Simulation summary

## intermetallic WPt2 in Immm, orthorhombic, neutral platinum vacancy, 27-atom cell
GGA-PBE results
D(E) averaged from about 0.4 eV below to about 0.4 eV above E_F: 0.552 states/eV per atom

## fcc Li
SCAN results
D(E) averaged from about 0.2 eV below to about 0.2 eV above E_F: 0.470 states/eV per atom
average band velocity magnitude at E_F: 8.516 10⁵ m/s

## SnSi2Ge3 in Imm2, orthorhombic
GGA-PBEsol results
unit cell dimension a: 4.051 angstrom
lattice parameter b: 12.14 angstrom
lattice parameter c: 5.734 angstrom
density: 4.625 g cm⁻³
mean nearest-neighbour distance: 2.435 angstrom
shortest distance between non-H atoms: 2.401 angstrom

## Sn2SSe in P21/m
HSE06@PBE results
theoretical lowest direct band-gap energy E_dir: 1.173 eV

## Ge2PbC3 in P3m1, neutral Cu interstitial, 24-atom cell
TPSS results
D(E) averaged from about 0.4 eV below to about 0.4 eV above E_F: 0.218 states/eV per atom

## 2H-TaS2 in P63/mmc, hexagonal, neutral tantalum vacancy, 24-atom cell, Ta-rich
rev-vdW-DF2 results
defect formation energy: 5.5 eV

## Zr3Ge3N8 in R3, rhombohedral, antimony at the zirconium position, 1 in 6
GGA-PBEsol results
remark: doubtful: the moment doesn't fit the electron count, so bands are partly filled on this k-mesh
net spin magnetization integrated over the cell: 0.776 μ_B
largest local magnetic moment (spin contribution): 0.126 μ_B

## intermetallic TiCo2Al2(110) surface in I4mm, tetragonal, 7.9 Å film
revPBE results
E_vac − E_F: 4.2 eV

## CaPbMo2O8 (calcium lead molybdenum oxide) in I-4, tetragonal, neutral copper interstitial defect, 24-atom cell, from the pure elements
GGA-PBEsol results
defect formation energy: 3.1 eV

## PbZnS2 (lead zinc sulfide) in P63mc, hexagonal, bismuth at the lead position, 1 in 8
LDA results
remark: doubtful: it includes the strain energy of another functional's geometry
energy of substitution: 1.0 eV

## Hf2ZrNb2S10 (hafnium zirconium niobium sulfide) in Cm, monoclinic, two-dimensional crystal, 2 layers
r2SCAN+D3(BJ) results
energy of cleavage: 0.4 J/m²

## 1T-PtSe2, two-dimensional crystal, 1 layer
GGA-PBE results
theoretical band-gap energy: 1.3 eV
measured: PtSe2 (1T, P-3m1): optical gap = 0.83 eV (few layers, 2 layers, 4.5 K, spectroscopic ellipsometry)